- InNb3O9 (#4), gap: own, wavelength: 589, thickness: 500: r2SCAN+rVV10 theoretical blueshift of the optical absorption onset from the electronic band gap 0.36 eV, theoretical Kane energy at the minimum direct band gap 0.18 eV, refractive index n (λ = 589 nm) 2.53, birefringence at 589 nm 0.020
- Ag2BeSiTe4 (#82), gap: HSE06, wavelength: 589, thickness: 500: an independent-particle absorption spectrum (r2SCAN, shifted to HSE06's gap) theoretical blueshift of the optical absorption onset from the electronic band gap 0.39 eV, refractive index n (λ = 589 nm) 3.46, birefringence at 589 nm 0.022
- Bi2Ga4O9 (#55), gap: own, wavelength: 580, thickness: 500: r2SCAN theoretical blueshift of the optical absorption onset from the electronic band gap 0.28 eV, theoretical Kane energy at the minimum direct band gap 0.00 eV, refractive index n (λ = 580 nm) 2.08, birefringence at 580 nm 0.030; vs experimental value: refractive index = 2.113 (at 580 nm, middle principal value, prism method)
- In4Sb2S9 (#165): an independent-particle absorption spectrum (r2SCAN+rVV10, shifted to HSE06's gap) theoretical blueshift of the optical absorption onset from the electronic band gap 0.10 eV, birefringence at 589 nm 0.010, refractive index n (λ = 589 nm) 3.71